{"compound": "B2AsP", "space_group": "#115", "method": "HSE06 hybrid DFT", "theoretical least direct gap [eV]": 1.98, "theoretical band gap with spin-orbit coupling [eV]": 1.74}
{"compound": "Ag2Cd2AlV3O12", "space_group": "#9", "method": "DFT (PBEsol)", "theoretical least direct gap [eV]": 1.99}
{"compound": "GaTi2VO8", "space_group": "#51", "method": "HSE06 hybrid DFT", "theoretical least direct gap [eV]": 3.04, "theoretical band gap with spin-orbit coupling [eV]": 2.86}
{"compound": "CuAlBr4", "space_group": "Pnma", "experimental value": "CuAlBr4 (P-42c): optical gap = 4.39 eV (powder, diffuse reflectance onset)", "method": "HSE06 hybrid DFT", "theoretical least direct gap [eV]": 3.98}
{"compound": "Ca3MnN3", "space_group": "#63", "method": "HSE06 hybrid DFT", "theoretical least direct gap [eV]": 1.77}
{"compound": "Li4P2Se6", "space_group": "#162", "method": "HSE06 hybrid DFT", "theoretical least direct gap [eV]": 2.44, "theoretical band gap with spin-orbit coupling [eV]": 2.38, "density [g/cm³]": 3.83, "energy above competing phases [meV/atom]": 8}
{"compound": "HgAl2S4", "space_group": "#112", "method": "HSE06 hybrid DFT", "theoretical least direct gap [eV]": 3.19}
{"compound": "GeSi8As3", "space_group": "#156", "method": "HSE06 hybrid DFT", "theoretical least direct gap [eV]": 0.89, "theoretical band gap with spin-orbit coupling [eV]": 0.88, "density [g/cm³]": 3.21, "energy above competing phases [meV/atom]": 59}
{"compound": "AgCuMgSiS4", "space_group": "#7", "method": "HSE06 hybrid DFT", "theoretical least direct gap [eV]": 3.19, "theoretical band gap with spin-orbit coupling [eV]": 3.13, "density [g/cm³]": 3.58, "energy above competing phases [meV/atom]": -8}
{"compound": "Ba3ScTi2O9", "space_group": "#63", "method": "r²SCAN+U", "theoretical least direct gap [eV]": 0.65}
{"compound": "Pb3Ti2O7", "space_group": "#25", "method": "HSE06 hybrid DFT", "theoretical least direct gap [eV]": 3.02}
{"compound": "chalcopyrite BeSiSb2", "space_group": "#122", "method": "HSE06+D3", "theoretical least direct gap [eV]": 1.24, "theoretical band gap with spin-orbit coupling [eV]": 0.63, "density [g/cm³]": 5.01, "energy above competing phases [meV/atom]": 62}